Calculated properties

Within r2SCAN, purple plague (AuAl2) is found to have a phonon-limited resistivity at 300 K of 6 μΩ cm. In the lab, it shows a resistivity of 8 μΩ cm.
Within r2SCAN, InTi2C in P63/mmc, no. 194 (external pressure of 10 GPa) is found to have a phonon-limited resistivity at 300 K of 10 μΩ cm. As measured, InTi2C (P63/mmc) at ambient pressure has a resistivity of 20 μΩ cm (polycrystal, 295 K).
anti-CdI2-type tantalum hemicarbide was studied in r2SCAN, where its phonon-limited resistivity at 300 K equals 14 μΩ cm. In the lab, it shows a resistivity of 49 μΩ cm (293 K).
AlNb2C MAX phase (uniaxial strain ε = +3.6% along [0001]) was studied in r2SCAN, where its phonon-limited resistivity at 300 K equals 17 μΩ cm. Experiment gives unstrained AlNb2C (P63/mmc) a resistivity of 29 μΩ cm (300 K).